First-principles data

Ru₃NbTa (space group Cmmm, No. 65) was studied in PBEsol, where its density of states within about 0.4 eV of the Fermi energy equals 0.740 states/eV per atom and its configurational energy (Cmcm ordering taken as zero) equals 0.321 meV/atom. tetragonal V₂ZnO₄ ((100)-plane biaxial strain: +3%) was studied in PBEsol, where its density of states within about 0.4 eV of the Fermi energy equals 0.654 states/eV per atom, its maximum atom-resolved spin moment equals 1.607 Bohr magnetons, its elastic strain energy equals 17.01 meV/atom and its mean in-plane normal stress in the tension-positive convention equals 8.919 GPa. When unstrained V2ZnO4 (I41/amd) is measured, the ordered moment is 0.65 μB (for V, 1.8 K, neutron powder diffraction).